Computed values

Experiment gives ReO3 (Pm-3m) a volume of 13.02 Å³/atom (diffraction). According to DFT-r2SCAN, ReO3 in P6322 has a volume of 11 Å^3/atom.

At the DFT-PBE level, hafnium tungsten oxide (HfWO₅) in Pmn2₁ (pressure: 2.5 GPa) shows a lattice constant a of 3.843 angstrom, a b-axis lattice constant of 3.924 angstrom, a lattice parameter c of 13.28 angstrom, a density of 7.333 g/cm3 and a mean NN distance of 1.898 angstrom.

According to DFT-PBEsol, intermetallic Fe₅Co₂Pt₂Ni in P4/mmm has a N(E) within ~0.2 eV of E_F of 0.809 states/eV per atom, a degree of spin polarisation around E_F of -54.57 % and a largest single-site spin moment (m_max) of 2.746 μB.

In experiments on unstrained ZnIn2Se4 (I-4), the volume is 26.60 Å³/atom (diffraction). At the DFT-r2SCAN level, defect chalcopyrite ZnIn₂Se₄ (biaxial ε_∥ = +0.75%, (001) plane) shows a volume of 28 Å^3/atom.

Measurements on CuBr (zinc blende, F-43m) find a band gap of 2.91 eV (300 K). At the DFT (LDA) level, copper bromide (CuBr) in P6₃/mmc shows a calculated minimum vertical band gap of 0.358 eV.

When Co2Si (Pnma) is measured, the band gap is 0 eV (metallic, no gap). At the r2SCAN+rVV10 level, cobalt silicide (Co₂Si) in P6₃/mmc shows a calculated band gap of 0.0 eV.

At the WC level, magnesium mercury sulfide (MgHg₂S₃) in P3m1 (remark: doubtful: it includes the strain energy of another functional's geometry) shows an E_f of -0.6 eV/atom.

At the DFT-PBE level, tantalum tungsten molybdenum carbide (Ta₂WMo₃C₆) in Cm shows a smallest first-neighbour distance of molybdenum of 2.119 angstrom and a longest Mo bond length in the first coordination shell of 2.333 angstrom.

According to EAM (force field), intermetallic FePd in Pm3̄m (remark: not the ground state) has a Voigt–Reuss–Hill shear modulus of 42.67 GPa, a VRH Young's modulus of 118.2 GPa, a C11 of 186.7 GPa, a C12 of 162.0 GPa and a C44 of 91.29 GPa.

Measurements on AuZn3 (Pm-3n) find a formation enthalpy of -93.8 kJ/mol (298 K). At the DFT-r2SCAN level, intermetallic AuZn₃ in Pm3̄m shows an E_f of -0.1 eV/atom.

According to DFT-r2SCAN, intermetallic PtCu₃ in C2/m has a lattice constant a of 8.591 angstrom, a b-axis lattice constant of 2.732 angstrom, a lattice parameter c of 4.407 angstrom, a density of 12.69 g/cm3, a mean NN distance of 2.557 angstrom and a conventional-cell β of 102.7 degrees.

At the DFT-PBE level, intermetallic CoRhAl₂ in P4/mmm shows a volume of 13 Å^3/atom.

According to PBE+D3(BJ), In₂SeS in P6̄m2 has a volume of 28 Å^3/atom.

Experiment gives CaZn2Sb2 (trigonal CaAl2Si2 type, P-3m1) at ambient pressure a = 4.434, c = 7.449 Å (173 K, single crystal x-ray diffraction). At the DFT-r2SCAN level, calcium zinc antimonide (CaZn₂Sb₂) in P3̄m1 (pressure: 2 GPa) shows a lattice constant a of 4.395 angstrom, a lattice parameter c of 7.357 angstrom, a density of 5.591 g/cm3, a mean NN distance of 2.767 angstrom, a smallest first-neighbour distance of antimony of 2.668 angstrom and a longest Sb bond length in the first coordination shell of 2.755 angstrom.

According to DFT (LDA), AlB₃P₄ in Imm2 (remark: doubtful) has a N(E) within ~0.2 eV of E_F of 0.056 states/eV per atom.

Experimentally, HfO2 (Pbca) has a volume of 11.04 Å³/atom (diffraction). At the MACE-MPA-0 (machine-learned potential) level, orthorhombic-I HfO2 in Pbca shows a volume of 12 Å^3/atom.

According to PBE0, Li₂ZrTeO₆ in R3 has a calculated minimum vertical band gap of 5.675 eV.

At the DFT-PBE level, nickel germanide (NiGe) in Pnma (at the lattice parameters of PtGe) shows a mean NN distance of 2.457 angstrom and a mean distance d_avg of the 10 nearest atoms from the Ni site of 2.776 angstrom.

According to DFT (LDA), a two-dimensional crystal of ZrAsBr (+1.2% in-plane uniaxial strain perpendicular to the shortest lattice vector) (remark: doubtful) has an electron affinity χ of 3.8 eV.

Experiment gives unstrained SiC (4H, P63mc) a band gap of 3.25 eV (298 K). At the r2SCANh level, 51R-SiC (uniaxial strain ∥ [0001]: +1.5%) shows a calculated band gap of 2.9 eV.

At the DFT-PBE level, HfTi3O8 in Cmmm (+2% uniaxial strain along [100], other dimensions held) shows an orientationally averaged effective hole mass (harmonic average) of 3.354 m0, a strain energy per atom of 5.241 meV/atom and a longitudinal stress in uniaxial tension (+) or compression (−) of 7.728 GPa.

At the EAM (force field) level, Ag in Fm3̄m (uniaxial strain ∥ [001]: +1%) shows a strain energy per atom of 0.296 meV/atom and a longitudinal stress in uniaxial tension (+) or compression (−) of 0.563 GPa.

According to r2SCAN+rVV10, hafnium telluride (HfTe₂) in P3̄m1 has a N(E) within ~0.2 eV of E_F of 0.151 states/eV per atom and a Fermi-surface average of v_F of 3.717 10⁵ m/s.

According to DFT-PBEsol, Sb₂CoFeO₆ in R3 (remark: doubtful: the gap is so narrow that the bands may be inverted) has an orientationally averaged effective hole mass (harmonic average) of 1.347 m0.